* Ga2SbAs (space group Pmn21): PBEsol calculated energy band gap 0.00 eV; vs experimental value: GaAs0.5Sb0.5 (alloy, F-43m): band gap = 0.81 eV
* Al$_{3}$Ru$_{2}$ (space group #139): PBEsol formation energy per atom -0.67 eV/atom
* Ir3GaC (space group Pm-3m): PBEsol density of states N(E) averaged over approximately E$_{F}$ ± 0.2 eV 0.762 states/eV per atom, G$_{H}$ 47.05 GPa, polycrystalline Young's modulus (Hill) 133.7 GPa, single-crystal elastic constant C11 397.1 GPa, single-crystal elastic constant C12 225.9 GPa, single-crystal elastic constant C44 30.79 GPa
* C$_{6}$H$_{11}$Cl$_{3}$O$_{2}$ (space group #14), at 4 GPa: rVV10 cell volume per atom 8.5 Å3/atom; vs experimental value: C6H11Cl3O2 (P21/c) at ambient pressure: volume = 11.32 Å³/atom (223 K, diffraction)
* C$_{6}$H$_{6}$In$_{2}$F$_{2}$O$_{4}$ (space group #2): rVV10 calculated energy band gap 3.23 eV
* SnIn$_{2}$CaO$_{6}$ (space group #148): HSE06 (remark: doubtful: it includes the strain energy of another functional's geometry) formation energy per atom -1.96 eV/atom
* In2GaBP4 (space group P1): PBEsol cell volume per atom 20.0 Å3/atom
* Pd$_{3}$Ni$_{3}$Co$_{2}$ (space group #10), -1% uniaxial strain along [010]: EAM (force field) cell volume per atom 12.6 Å3/atom
* SnCo (space group #14): HSE06 calculated energy band gap 0.00 eV; vs experimental value: SnCo (P6/mmm): band gap = 0 eV (metallic, no gap)
* FeHgO (space group C2/m), no spin: vdW-DF-C09 density of states N(E) averaged over approximately E$_{F}$ ± 0.2 eV 0.925 states/eV per atom
* 1T-PtS2 (space group P-3m1), +3% biaxial strain in the (10-10) plane, other dimensions held: r2SCAN+D3(BJ) electron band mass 0.33 mₑ
* CoTiSi (space group #62), at 2 GPa: PET-MAD-S 1.6 (machine-learned potential) cell volume per atom 12.6 Å3/atom